Computed values

1. NiOsCl6 in C2: PBE+D3(BJ) ΔHf -0.59 eV per atom
2. In4Ga3As3Sb4 in Cm: DFT-r2SCAN cell parameter a 19.06 Å, b-axis lattice constant 4.381 Å, unit-cell parameter c 10.68 Å, calculated density 5.549 g/cm³, average nearest-neighbor distance 2.604 Å, angle between the a and c axes of the conventional cell 112.2 degrees
3. β-BiI in C2/m: r2SCAN+D3(BJ) average volume per atom 40.9 Å^3/atom; vs measured: volume = 39.78 Å³/atom (diffraction)
4. Mg2TiSnO6 in R3, -3.6% biaxial strain parallel to (10-10), zero out-of-plane strain: DFT-PBEsol average nearest-neighbor distance 1.928 Å, d_min(Sn–first shell) 1.976 Å, d_max from Sn to its first coordination shell 2.151 Å
5. HfTi4N5 in I4/m: DFT-PBEsol density of states N(E) averaged over approximately EF ± 0.2 eV 0.432 states/eV per atom
6. Pb2MgMoO6 in C2/m: MACE-MPA-0 (machine-learned potential) bulk modulus B 130 GPa
7. B2 CoFe: DFT-PBEsol magnetic moment per atom 2.24 μB per atom; vs measured: saturation moment per atom = 2.35 μB (CsCl type (B2), atomically ordered)
8. CuCoO2 in P4/mmm: DFT-PBE (remark: not the ground state) magnetic moment per atom 0.00 μB per atom